Calculated properties

formula	space group	case	measured	method	result
HgZnSe2	I-42d	at 300 K	-	r2SCAN+rVV10	κph 0.85 W/m·K; isotopically pure lattice thermal conductivity 0.85 W/m·K; lattice thermal conductivity at a grain size of 100 nm 0.66 W/m·K; lattice heat diffusivity 0.54 mm²/s; CV 1.56 MJ/(m³ K); Cv-weighted anharmonic phonon linewidth as % of frequency 4.9
tetragonal WSi2	I4/mmm	-	resistivity 14.3 μΩ cm (alpha, tetragonal MoSi2-type, single crystal, in the basal plane, 300 K, four-probe resistivity), resistivity 11.2 μΩ cm (alpha, tetragonal MoSi2-type, single crystal, along c, 300 K, four-probe resistivity)	PBEsol with spin–orbit coupling	resistivity ρa at T = 300 K 13 μΩ·cm; resistivity parallel to c at 300 K 8.8 μΩ·cm